Simulation summary

r2SCAN predicts that Sc3ZnAl2 (P4/mmm) (+1.5% biaxial strain in the (110) plane) (remark: without LO-TO splitting) has a maximum zone-center phonon frequency (no LO-TO splitting) of 280 1/cm.

PBEsol predicts that Au2Cs4PSb (Amm2) (remark: without LO-TO splitting) has a maximum zone-center phonon frequency (no LO-TO splitting) of 307 1/cm.

PBEsol gives BaN8OSi6 (Imm2) (-3.6% biaxial strain in the (001) plane, other dimensions held) (remark: without LO-TO splitting) a maximum zone-center phonon frequency (no LO-TO splitting) of 1198 1/cm.

r2SCAN gives Ge2P3SbZn2 (C2) (-3.6% uniaxial strain along [010]) (remark: without LO-TO splitting) a maximum zone-center phonon frequency (no LO-TO splitting) of 374 1/cm.

Experimentally, InN (F-43m) has a highest zone-centre phonon of 457 cm⁻¹ (film, Raman scattering). GFN1-xTB (tight binding) gives w-indium nitride (remark: without LO-TO splitting) a maximum zone-center phonon frequency (no LO-TO splitting) of 432 1/cm.

B3LYP+SOC gives HgMgTe2 (P-4m2) (remark: without LO-TO splitting) a maximum zone-center phonon frequency (no LO-TO splitting) of 239 1/cm.

PBEsol predicts that Mo2V3 (R-3m) (-2.25% uniaxial strain along [0001], other dimensions held) (remark: without LO-TO splitting) has a maximum zone-center phonon frequency (no LO-TO splitting) of 288 1/cm.

HSE06 gives AlAsBa2O6 (Fm-3m) (remark: without LO-TO splitting) a maximum zone-center phonon frequency (no LO-TO splitting) of 700 1/cm.